First-principles data

Within MACE-MPA-0 (machine-learned potential), Ag₂InO₄ [I4₁/a] is found to have a volume per atom of 12 Å^3/atom.

CsAsO3 [Pmmn] was studied in r²SCAN, where its effective mass of electrons equals 0.55 m0.

Within PET-OMAD-S (machine-learned potential), SrTaP₂O₈ [C2/m] (-2% biaxial strain in the (001) plane) is found to have a strain-induced change in total energy of 3.706 meV atom⁻¹ and a direction-averaged in-plane stress σip (positive for tension) of -2.141 GPa.

Within PET-OMat-S (machine-learned potential), InAl₃P₂Sb₂ [P3m1] is found to have an elastic tensor component C44 of 25.66 GPa, a Poisson's ratio (Voigt–Reuss–Hill average) of 0.271, a calculated Vickers hardness (empirical relation) of 4.593 GPa, a polycrystalline P-wave velocity of 4.989 km s⁻¹, an aggregate shear-wave velocity VS of 2.798 km s⁻¹ and a θD from elastic constants of 309.9 K.

Within AM05, YSc₂AlN₄ [Pmmm] (remark: doubtful: it includes the strain energy of another functional's geometry) is found to have an E_form of -1.6 eV atom⁻¹.

infinite-layer CaCuO₂ (+1% uniaxial strain along [100]) was studied in SevenNet-0 (machine-learned potential) (remark: without LO-TO splitting), where its maximum zone-center phonon frequency (no LO-TO splitting) equals 555 1/cm. Experiment gives CaCuO2 (infinite-layer, P4/mmm) a highest zone-centre phonon of 573 cm⁻¹ (film, 300 K, infrared reflectivity).

ordered GaP₀.₄Sb₀.₆ [R3m] was studied in r²SCAN, where its volume per atom equals 25 Å^3/atom.

CoBi₂O₆ [P3̄1m] was studied in PET-OMat-S (machine-learned potential), where its elastic tensor component C44 equals 37.48 GPa, its Poisson's ratio (Voigt–Reuss–Hill average) equals 0.324, its polycrystalline P-wave velocity equals 4.382 km s⁻¹, its aggregate shear-wave velocity VS equals 2.236 km s⁻¹ and its θD from elastic constants equals 315.0 K.